* silver nickel fluoride Ag₂NiF₅ (Pbam, No. 55): r2SCAN+U (remark: has imaginary modes; without LO-TO splitting) highest zone-center phonon 425 cm⁻¹
* monazite-type LaVO₄: DFT (r2SCAN) (remark: without LO-TO splitting) highest zone-center phonon 897 cm⁻¹; vs measured: highest zone-centre phonon 881 cm⁻¹ (monazite, infrared)
* Li₂(OH)I (Pnma, No. 62): DFT (r2SCAN) (remark: without LO-TO splitting) highest zone-center phonon 3692 cm⁻¹
* zinc hafnium oxide Zn₂HfO₄ (C2/m, No. 12): DFT (r2SCAN) (remark: without LO-TO splitting) highest zone-center phonon 737 cm⁻¹
* Sr2Al2SiO7 (P21): DFT (r2SCAN) (remark: without LO-TO splitting) highest zone-center phonon 1004 cm⁻¹
* lithium nickel tungsten oxide Li₂NiW₂O₈ (P-1, No. 2): r2SCAN+U (remark: without LO-TO splitting) highest zone-center phonon 917 cm⁻¹; vs measured: highest zone-centre phonon 915 cm⁻¹ (powder, infrared absorption)
* BaSrAl4O8 (Imm2): DFT (r2SCAN) (remark: without LO-TO splitting) highest zone-center phonon 911 cm⁻¹
* NSe₂ (P1, No. 1): r2SCAN+rVV10 (remark: without LO-TO splitting) highest zone-center phonon 2391 cm⁻¹
* keutschite (AgCu₂AsS₄): DFT (r2SCAN) (remark: without LO-TO splitting) highest zone-center phonon 345 cm⁻¹
* magnesium rhodium tin oxide MgRh₂SnO₆ (R3, No. 146): DFT (r2SCAN) (remark: without LO-TO splitting) highest zone-center phonon 631 cm⁻¹
* BaCoTe₂O₈ (C2/m, No. 12): r2SCAN+U (remark: has imaginary modes; without LO-TO splitting) highest zone-center phonon 819 cm⁻¹
* TiGe₂F₈ (C2/m, No. 12): r2SCAN+U+rVV10 (remark: has imaginary modes; without LO-TO splitting) highest zone-center phonon 598 cm⁻¹
* Zn₃Te₂Se (Cc, No. 9): r2SCAN+rVV10 (remark: without LO-TO splitting) highest zone-center phonon 212 cm⁻¹
* CaB4O6F2 (P-1): DFT (r2SCAN) (remark: without LO-TO splitting) highest zone-center phonon 1450 cm⁻¹
* Hf₂Rh intermetallic (Fd-3m, No. 227): DFT (r2SCAN) (remark: has imaginary modes; without LO-TO splitting) highest zone-center phonon 158 cm⁻¹
* BeGeN₂ (Pna2₁, No. 33): DFT (r2SCAN) (remark: without LO-TO splitting) highest zone-center phonon 824 cm⁻¹